formula & space group & case & method & remark & result & measured \\
\hline
BaCa$_{3}$Pd & #194 & - & DFT-r2SCAN & - & lattice constant a 8.278 Å; cell length c 6.766 Å; crystal density 3.010 g cm⁻³; avg. NN distance r$_{NN}$ 3.120 Å; shortest interatomic distance d$_{min}$ 2.865 Å & - \\
Y$_{3}$Ag$_{8}$ & - & (001)-oriented film, thickness ≈ 11 Å, indexed as {210} in the underlying cubic cell & DFT-PBEsol & - & lattice constant a 4.207 Å; b 9.477 Å; avg. NN distance r$_{NN}$ 2.885 Å; geometric thickness (center to center of the outermost atoms) 9.154 Å & - \\
ZnGaAsS & #160 & tin atom occupying a gallium lattice site, 1 out of 13 & DFT-r2SCAN & - & lattice constant a 3.935 Å; cell length c 19.32 Å; average nearest-neighbor distance at the 4-coordinate dopant site 2.584 Å; ΔV/V (per-atom volumes) 1.578 % & - \\
Cu2ZnSiS4 & Pmn21 & Sb substituting for Si, 1 in 4 & DFT-r2SCAN & - & lattice constant a 7.390 Å; b 6.477 Å; cell length c 6.193 Å; average nearest-neighbor distance at the 4-coordinate dopant site 2.515 Å; ΔV/V (per-atom volumes) 3.417 % & - \\
FeNbF$_{6}$ & #225 & indium atom occupying a niobium lattice site, 1 out of 4 & DFT-r2SCAN & - & lattice constant a 8.039 Å; average nearest-neighbor distance at the 6-coordinate dopant site 2.080 Å; ΔV/V (per-atom volumes) 1.726 % & - \\
MgPd$_{6}$Ga$_{8}$ & - & (10$\bar{1}$1)-oriented film, ~12 Å thick, indexed on the ordered crystal's axes & DFT-PBEsol & - & lattice constant a 6.673 Å; b 6.673 Å; avg. NN distance r$_{NN}$ 2.495 Å; geometric thickness (center to center of the outermost atoms) 10.54 Å & - \\
MgMnHfSe$_{4}$ & #74 & - & DFT-PBEsol & - & lattice constant a 7.682 Å; b 7.718 Å; cell length c 11.21 Å & - \\
SrMnGa$_{2}$Ge & #10 & aluminum atom occupying a gallium lattice site, 1 out of 12 & DFT-r2SCAN & doubtful & lattice constant a 4.699 Å; b 4.718 Å; cell length c 4.721 Å; average nearest-neighbor distance at the 2-coordinate dopant site 2.376 Å; ΔV/V (per-atom volumes) -0.288 % & - \\
Mg$_{2}$Zn$_{3}$Al$_{2}$ & #12 & - & DFT-r2SCAN & - & lattice constant a 9.155 Å; b 4.090 Å; cell length c 6.327 Å; crystal density 4.233 g cm⁻³; avg. NN distance r$_{NN}$ 2.766 Å; interaxial angle β in the conventional cell 98.40 degrees & - \\
Co$_{6}$PtNi$_{2}$Al$_{3}$ & #12 & - & DFT-PBEsol & - & lattice constant a 12.36 Å; b 5.051 Å; cell length c 4.400 Å & - \\
BaSrMgPd & #160 & - & DFT-r2SCAN & - & lattice constant a 4.620 Å; cell length c 25.12 Å; crystal density 3.816 g cm⁻³; avg. NN distance r$_{NN}$ 3.064 Å; shortest interatomic distance d$_{min}$ 2.667 Å & - \\
InSb2Se & P-1 & - & DFT-PBEsol & - & lattice constant a 4.118 Å; b 7.047 Å; cell length c 8.814 Å; crystal density 5.910 g cm⁻³; avg. NN distance r$_{NN}$ 2.754 Å; shortest interatomic distance d$_{min}$ 2.678 Å & - \\
Pt$_{4}$Cu$_{5}$Ge & #2 & - & DFT-r2SCAN & - & lattice constant a 4.452 Å; b 5.294 Å; cell length c 6.122 Å & - \\
Mg2Zn4S5N & Cm & middle pair & DFT-r2SCAN & - & lattice constant a 10.44 Å; b 7.543 Å; cell length c 11.46 Å; minimum N–N separation 5.226 Å & - \\
NbWMo$_{2}$ & #216 & zirconium atom occupying a tungsten lattice site, 1 out of 8 & DFT-r2SCAN & - & lattice constant a 6.394 Å; average nearest-neighbor distance at the 8-coordinate dopant site 2.816 Å; ΔV/V (per-atom volumes) 0.898 % & - \\
RuCo$_{4}$Si$_{5}$ & #123 & copper atom occupying a cobalt lattice site (next to 5 Co, 1 Ru and 8 Si), 1 out of 16 & DFT-PBEsol & - & lattice constant a 2.842 Å; cell length c 13.47 Å; average nearest-neighbor distance at the 14-coordinate dopant site 2.597 Å; ΔV/V (per-atom volumes) 0.768 % & - \\
MnFeRh4Al2 & P4/mmm & - & DFT-PBEsol & - & lattice constant a 4.212 Å; cell length c 5.954 Å & - \\
Ti$_{4}$Co$_{7}$Ge$_{3}$Si$_{3}$ & #160 & copper atom occupying a cobalt lattice site (12-fold site), 1 out of 14 & DFT-r2SCAN & - & lattice constant a 10.63 Å; cell length c 6.530 Å; average nearest-neighbor distance at the 12-coordinate dopant site 2.576 Å; ΔV/V (per-atom volumes) 0.567 % & - \\
Ge$_{2}$Si & #4 & - & DFT-r2SCAN & - & lattice constant a 5.841 Å; b 7.009 Å; cell length c 5.853 Å & - \\
Ca2AgSi3 & Fmmm & - & DFT-r2SCAN & - & lattice constant a 8.295 Å; b 8.657 Å; cell length c 14.35 Å & a = 8.315, b = 8.646, c = 14.391 Å (diffraction, on the paper's own axes) \\
Sr$_{3}$Au$_{2}$Rh$_{2}$Ge$_{4}$ & #12 & silver atom occupying a rhodium lattice site, 1 out of 6 & DFT-r2SCAN & - & lattice constant a 6.254 Å; b 25.44 Å; cell length c 4.377 Å; average nearest-neighbor distance at the 4-coordinate dopant site 2.584 Å; ΔV/V (per-atom volumes) 1.692 % & - \\
Zn3MoN4 & Pmn21 & Ga substituting for Zn (site 2 of 2), 1 in 12 & DFT-r2SCAN & - & lattice constant a 6.506 Å; b 5.621 Å; cell length c 5.293 Å; average nearest-neighbor distance at the 4-coordinate dopant site 1.950 Å; ΔV/V (per-atom volumes) 0.033 % & - \\
Ba2LaNbO6 & C2/m & Mn substituting for Nb, 1 in 4 & DFT-r2SCAN & - & lattice constant a 10.46 Å; b 6.056 Å; cell length c 6.135 Å; average nearest-neighbor distance at the 6-coordinate dopant site 1.909 Å; ΔV/V (per-atom volumes) -1.757 % & - \\
HfIrAl$_{5}$ & #123 & - & DFT-r2SCAN & - & lattice constant a 4.185 Å; cell length c 6.713 Å & - \\
monazite-type lanthanum orthoarsenate & #14 & phosphorus atom occupying an arsenic lattice site, 1 out of 4 & DFT-HSE06 & - & lattice constant a 6.712 Å; b 7.203 Å; cell length c 8.393 Å; average nearest-neighbor distance at the 4-coordinate dopant site 1.544 Å; ΔV/V (per-atom volumes) -1.806 % & - \\
BaPdI4O12 & P1 & Sn substituting for I (site 3 of 4), 12.5% Sn & DFT-PBEsol & - & lattice constant a 5.692 Å; b 7.396 Å; cell length c 7.739 Å; average nearest-neighbor distance at the 3-coordinate dopant site 2.012 Å; ΔV/V (per-atom volumes) -2.595 % & - \\
ZrTaAlC & #186 & - & DFT-r2SCAN & - & lattice constant a 3.179 Å; cell length c 14.29 Å & - \\
BaMgPdZn & #160 & - & DFT-r2SCAN & - & lattice constant a 4.635 Å; cell length c 17.11 Å & - \\
Mg4FeRh5 & P4/mmm & - & DFT-r2SCAN & - & lattice constant a 3.065 Å; cell length c 15.39 Å; crystal density 7.669 g cm⁻³; avg. NN distance r$_{NN}$ 2.640 Å; shortest interatomic distance d$_{min}$ 2.590 Å & - \\
Ag$_{2}$GaBSe$_{4}$ & #82 & aluminum atom occupying a gallium lattice site, 1 out of 4 & DFT-r2SCAN & - & lattice constant a 5.879 Å; cell length c 10.15 Å; average nearest-neighbor distance at the 4-coordinate dopant site 2.404 Å; ΔV/V (per-atom volumes) -0.140 % & - \\
Ga2Sn2Bi & P4/mbm & - & DFT-r2SCAN & - & lattice constant a 8.638 Å; cell length c 3.358 Å; crystal density 7.765 g cm⁻³; avg. NN distance r$_{NN}$ 3.064 Å; shortest interatomic distance d$_{min}$ 3.022 Å & - \\
CoAgAl$_{3}$ & #156 & silicon atom occupying an aluminum lattice site (9-fold site), 1 out of 27 & DFT-PBEsol & - & lattice constant a 4.126 Å; cell length c 5.106 Å; average nearest-neighbor distance at the 9-coordinate dopant site 2.565 Å; ΔV/V (per-atom volumes) -0.394 % & - \\